LuMnO3 (P63cm): calculated and measured properties

Band gap: calculated: GGA-PBE 0.59 eV; GGA-PBEsol 0.55 eV; vdW-DF-cx 0.56 eV; revPBE+D3 0.62 eV; HSE 2.64 eV; PBE+D3 0.60 eV; AM05 0.53 eV; LAK 1.20 eV; PBE+U 1.08 eV; vdW-DF2 0.65 eV; LDA 0.52 eV; HSEsol 2.66 eV; PBE0 3.44 eV; r²SCAN 1.00 eV | lab: 1.1 eV (single crystal, onset of optical conductivity)
Lattice constant a: calculated: HSEsol 5.977 Å; LDA 5.865 Å; AM05 5.972 Å; PBE0 6.038 Å; vdW-DF2 6.155 Å; PBE+D3 6.004 Å; GGA-PBEsol 5.951 Å; GGA-PBE 6.049 Å; HSE 6.039 Å; r2SCAN0 6.01 Å; r²SCAN 6.007 Å; B3LYP 6.09 Å; MS2 5.992 Å; rev-vdW-DF2 6.001 Å | lab: 6.035 Å (hexagonal, LuMnO3 type, prepared at 1400 °C, air-quenched); 6.04 Å (single crystal, powder X-ray diffraction of ground crystal); 6.042 Å (hexagonal, LuMnO3 type, 298 K, cooled from 1100 °C, X-ray diffraction)
Lattice constant c: calculated: RPBE 11.54 Å; LDA 11.29 Å; GGA-PBEsol 11.37 Å; GGA-PBE 11.47 Å; r²SCAN 11.39 Å; vdW-DF3-opt2 11.44 Å; optB86b-vdW 11.45 Å; PBE0 11.35 Å; AM05 11.38 Å; B3LYP 11.43 Å; HSE 11.35 Å; BEEF-vdW 11.51 Å; revPBE+D3 11.46 Å; BLYP 11.56 Å | lab: 11.358 Å (hexagonal, powder, XRD Rietveld refinement)